First-principles data

Crystal; Space group; System; Method; Calculated bandgap [eV]; observed
monoclinic BiSeCl; P2_1/m; -; DD-RSH-CAM; 2.0; -
monoclinic MgSrO4; C2; -; LDA; 2.6; -
monoclinic W2Al2O7; C2/m; at 2.5 GPa; PBEsol; 0.0; -
cubic Co2NbMg; Fm-3m; -; LAK; 0.0; -
trigonal Ta2Sn3SSe9; P3m1; -; r2SCAN+rVV10; 0.0; -
rhombohedral AlIn6As7; R3m; -; mBEEF; 0.3; -
triclinic C52H62Si2; P-1; -; non-SCC DFTB+LJ (tight binding); 0.7; -
cubic TaFeSr2O6; Fm-3m; -; PBEsol+DMFT; 3.1; TaFeSr2O6 (alloy, Pnma): band gap 2.08 eV (nanostructure, diffuse reflectance)
ZnNiN; P4/mmm; -; r2SCAN; 0.0; -
HfZrIr2Co2Cd2; P-4m2; on the lattice of HfZrIr2Co2In2; HSE06; 0.0; -
Ba2LiIn7; P-4m2; -; PBEsol; 0.0; -
monoclinic HfZrSe2Te2; P2/m; +3% uniaxial strain along [100], other dimensions held; HSE06; 0.0; -
orthorhombic Be4CdS3Te2; Imm2; -; M06-SX; 1.7; -
tetragonal TaZrK2N6; I4/mmm; -; HSEsol; 0.0; -
cubic LuF3; Pm-3m; -; HSE06@PBE; 9.2; -
Y2S3; Fddd; -1% biaxial strain in the (001) plane; PBEsol; 1.5; unstrained Y2S3 (monoclinic, P21/m): band gap 2.58 eV